Simulation summary

Formula; Space group; System; Functional; Remark; Total magnetic moment per atom [μ_B/atom]; measured
CrNi5; Cmmm; on the lattice of WNi5; vdW-DF-C09; -; 0.27; -
tetragonal ScZrCoZn; P4mm, No. 99; shear strain of +3% between the [001] and [100] directions; DFT-HSE06; -; 0.24; -
Mn3FeNi2; P4/mmm; -1.5% biaxial strain in the (110) plane; DFT-r2SCAN; -; 2.54; -
tetragonal FePt2In; P4/mmm, No. 123; -; optB88-vdW; not the ground state; 0.82; -
orthorhombic CrNiAuPd; Pmmm, No. 47; -; DFT (LDA); -; 0.79; -
orthorhombic Co3Al2Ge; Cmmm, No. 65; at the lattice parameters of Co3Ga2Ge; DFT-PBEsol; -; 0.22; -
tetragonal MnFePt2; I-4m2, No. 119; -; DFT-PBEsol; -; 0.12; -
CaEr2S3; P-3m1; -; DFT-r2SCAN; -; 0.80; -
orthorhombic Fe2SnPb; Imm2, No. 44; -; DFT-HSE06; -; 1.43; -
hexagonal Ti2Zn; P6_3/mmc, No. 194; at the lattice parameters of Ti2Al; AM05; -; 0.00; -
trigonal SrCuO6I; P312, No. 149; ε_[1-100] = -0.75%, uniaxial; DFT-r2SCAN; doubtful: two programs disagree under PBEsol; 0.22; -
tetragonal Mn2CdSi; P4/mmm, No. 123; -; DFT-PBEsol; -; 1.12; -
cubic BaFeO3; -; +1.2% (111) biaxial strain; HISS; -; 0.80; unstrained BaFeO3 (cubic perovskite, Pm-3m): saturation moment per atom 0.7 μB (powder, in a saturating field, magnetisation)
Mg4Mn4Si3Ge; I4mm; +1.5% uniaxial strain along [110], other dimensions held; HISS; not the ground state; 1.44; -
monoclinic K2GaCoO4; Pm, No. 6; at the lattice parameters of K2AuCoO4; DFT-r2SCAN; -; 0.00; -
cubic MnGa4; Im-3m, No. 229; +2% (001) biaxial strain; DFT-r2SCAN; -; 0.00; -
cubic Rh3Co; Pm-3m, No. 221; -; HISS; -; 1.54; -
B2 TiCo; -; shear strain of +6.75% between the [001] and [110] directions; DFT-r2SCAN; -; 0.44; -
monoclinic Zr6Ga2FeN3; C2/m, No. 12; -; DFT-r2SCAN; -; 0.15; -
monoclinic AgMnO2; C2/m, No. 12; +2% (100) biaxial strain; optB86b-vdW+SOC; not the ground state; 1.00; -
Cu2Sb-type MnAlGe; P4/nmm, No. 129; +2% equibiaxial strain in (110), other strain components zero; DFT-PBEsol; -; 0.63; unstrained MnAlGe (Cu2Sb type, P4/nmm): saturation moment per atom 0.567 μB (spontaneous moment)
VO; P-62m; -; BLYP; -; 0.46; -
rhombohedral NiPtO3; R-3, No. 148; -; DFT-HSE06; -; 0.00; -
orthorhombic Ti3Mg5; Pmmm, No. 47; at the lattice parameters of Ti3In5; LDA+SOC; -; 0.02; -